HSEsol predicts that Bi2PbSnO6 (R-3) has a theoretical electronic band gap of 2.62 eV.
DFT (LDA) predicts that SrFeCO2 (P4/mmm) has a theoretical electronic band gap of 0.00 eV.
r2SCAN+D3(BJ) predicts that tetragonal CaCdF<sub>4</sub> (calcium cadmium fluoride) (P4/nmm) has a theoretical electronic band gap of 2.93 eV.
HSE06@PBE gives a sheet of W2S3Se a theoretical electronic band gap of 2.23 eV.
DFT-PBEsol gives Mg3MnO4 (Pm-3m) (+1% biaxial strain in the (001) plane) (remark: doubtful) a theoretical electronic band gap of 1.01 eV.
DFT-PBEsol predicts that a sheet of NbS2 (-3% uniaxial strain in its plane, at right angles to a shortest lattice vector) has a theoretical electronic band gap of 0.00 eV.
DFT-PBEsol gives monoclinic HgZn<sub>7</sub>Se<sub>4</sub>S<sub>4</sub> (Pm) (+2% biaxial strain in (001), no Poisson relaxation) a theoretical electronic band gap of 1.06 eV.
HSE06@PBE gives orthorhombic InGaN<sub>2</sub> (indium gallium nitride) (Pmn2<sub>1</sub>) (under uniaxial strain of +2% in the [010] direction) a theoretical electronic band gap of 1.17 eV. Experiment gives In0.5Ga0.5N (alloy, wurtzite, P63mc) a band gap of 1.75 eV (film, 295 K, optical absorption).
HSE06@PBE gives vacancy-ordered double perovskite Cs<sub>2</sub>SnCl<sub>6</sub> a theoretical electronic band gap of 3.99 eV. In experiments on it, the optical gap is 4.89 eV (powder, diffuse reflectance).
HSE06@PBE gives rhombohedral K<sub>2</sub>ClBr (R-3m) a theoretical electronic band gap of 5.61 eV.
HSE06@PBE predicts that a two-dimensional crystal of SnBi<sub>2</sub>Te<sub>4</sub> (tin bismuth telluride) (at the lattice parameters of GeBi<sub>2</sub>Te<sub>4</sub>) has a theoretical electronic band gap of 1.01 eV.
hybrid DFT (HSE06) gives tetragonal HfGeTiSiO<sub>8</sub> (I-4m2) a theoretical electronic band gap of 2.72 eV.
GLLB-SC predicts that orthorhombic Na<sub>2</sub>SiO<sub>3</sub> (Cmc2<sub>1</sub>) ((010) biaxial strain, ε = -2.4%) has a theoretical electronic band gap of 8.09 eV.
DFT (r2SCAN) predicts that trigonal In<sub>2</sub>GaPAs<sub>2</sub> (P3m1) (+3% strain along [0001], no Poisson relaxation) (remark: doubtful: so small a gap may close between the k-points) has a theoretical electronic band gap of 0.07 eV.
GW (G0W0 from PBE) gives B2 KCl (Pm-3m) a theoretical electronic band gap of 7.84 eV. As measured, KCl (NaCl structure, Fm-3m) has a band gap of 8.5 eV (approximate value).
PBE+U+D3(BJ) gives Na2CuSi2O6 (P21/c) (on the lattice of Na2CuC2O6) a theoretical electronic band gap of 1.81 eV.
SCAN predicts that rhombohedral LuWAs<sub>3</sub> (lutetium tungsten arsenide) (R-3c) has a theoretical electronic band gap of 0.00 eV.
TPSS predicts that rhombohedral Li<sub>2</sub>ZrWO<sub>6</sub> (lithium zirconium tungsten oxide) (R3) has a theoretical electronic band gap of 3.31 eV.
DFT-PBE predicts that tetragonal NaLiI<sub>6</sub>O<sub>16</sub> (P-4) (pressurized to 2.5 GPa) has a theoretical electronic band gap of 2.93 eV.
DFT-PBEsol predicts that CrBiMoSb3 (Pm) (+2.4% uniaxial strain along [100], other dimensions held) has a theoretical electronic band gap of 0.00 eV.
WC predicts that monoclinic CaMgH<sub>4</sub> (calcium magnesium hydride) (P2<sub>1</sub>/m) ((010) biaxial strain, ε = -1.5%) has a theoretical electronic band gap of 2.11 eV.
DFT (LDA) gives rutile GeO2 (P42/mnm) (at 12 GPa) a theoretical electronic band gap of 2.45 eV. In the lab, GeO2 (rutile, P42/mnm) at ambient pressure shows a band gap of 4.68 eV (10 K, optical absorption).
revTPSS predicts that trigonal PbSi<sub>3</sub>C<sub>4</sub> (P3m1) has a theoretical electronic band gap of 0.24 eV.
B3LYP predicts that PbTi2SnO6 (P4/mmm) has a theoretical electronic band gap of 2.66 eV.
DFT (r2SCAN) predicts that orthorhombic BaTaNb<sub>2</sub>O<sub>6</sub> (barium tantalum niobium oxide) (Amm2) has a theoretical electronic band gap of 0.00 eV.
DFT-PBEsol gives 2H-CuInO<sub>2</sub> a theoretical electronic band gap of 0.38 eV.
HSE06@PBE gives a two-dimensional crystal of WMoS<sub>4</sub> (tungsten molybdenum sulfide) a theoretical electronic band gap of 2.27 eV.
DFT-PBEsol predicts that Tl2MnCoBr6 (P-3m1) (+2.25% biaxial strain in the (0001) plane, other dimensions held) has a theoretical electronic band gap of 0.00 eV.
WC predicts that rhombohedral PbTiN<sub>2</sub> (lead titanium nitride) (R-3m) has a theoretical electronic band gap of 0.00 eV.
DFT-PBEsol gives monoclinic Ti<sub>2</sub>NbVN<sub>4</sub> (titanium niobium vanadium nitride) (C2/m) (+1.6% biaxial strain in (100), no Poisson relaxation) a theoretical electronic band gap of 0.00 eV.
PW91 predicts that Heusler TiFe<sub>2</sub>Sn (-1.5% biaxial strain in (001), no Poisson relaxation) has a theoretical electronic band gap of 0.00 eV.
DFT-PBE predicts that trigonal MgHgZnTe<sub>3</sub> (magnesium mercury zinc telluride) (P3m1) has a theoretical electronic band gap of 0.36 eV.